Simulation summary

Formula  Space group  System  Method  Remark  Result  experiment
CdZn7S6Te2  Cm  -  r2SCAN meta-GGA  -  cell length a 13.72 Å; unit-cell edge length b 7.985 Å; cell length c 6.531 Å  -
Au2 Ba5 Bi1  Fmmm  La_Ba (14-fold site), 1 out of 20  GGA-PBEsol  -  substitution energy 0.5 eV  -
Mg2Cd3ZnS6  P3m1  Ag substituting for Cd (site 1 of 3), 1 in 12  N12  doubtful: it includes the strain energy of another functional's geometry  substitution energy 2.1 eV  -
ordered GaSe0.5S0.5  R-3m  -  DFT-LDA  -  theoretical largest gap near EF 0.821 eV; theoretical energy separation between the highest filled and lowest empty states 0.821 eV  -
Cu3 Sc1 Y2  P4/mmm  (101) surface, slab thickness = 6.4 Å  HSE06 hybrid DFT  doubtful: it includes the strain energy of another functional's geometry  specific surface energy 1.4 J m-2  -
Ba3 La1 O4  Pmn21  (010) surface, slab thickness = 7.6 Å  r2SCAN meta-GGA  -  specific surface energy 0.3 J m-2  -
Cu1 K1 Se3 Zr1  Cmcm  -  HSE06 hybrid DFT  -  theoretical largest gap near EF 1.012 eV; theoretical energy separation between the highest filled and lowest empty states 1.012 eV  band gap = 0.9 eV (powder, diffuse reflectance)
Ni2In3  P-3m1  Mn substituting for In (11-fold site), 1 in 18  GGA-PBEsol  -  spin polarization near the Fermi level -0.27 %; total spin moment per cell 4.094 μ_B; maximum local spin moment 3.736 μ_B  -
Ti  P6/mmm  Ag_Ti (14-fold site), 1 out of 36  HSE06 hybrid DFT  doubtful: it includes the strain energy of another functional's geometry  substitution energy 1.2 eV  -
Cu2 Ga1 Y2  Immm  (100) surface, slab thickness = 6.2 Å  HSE06 hybrid DFT  -  DOS within ~0.2 eV of EF 0.631 states/eV per atom  -
Ag1 O8 Te2 Y1  I-4  -  GGA-PBEsol  -  theoretical largest gap near EF 0.242 eV; theoretical energy separation between the highest filled and lowest empty states 0.242 eV  -
MnGe4Se5  I4  (100) surface, 8.7 Å film  optPBE-vdW  -  ionization potential 4.3 eV  -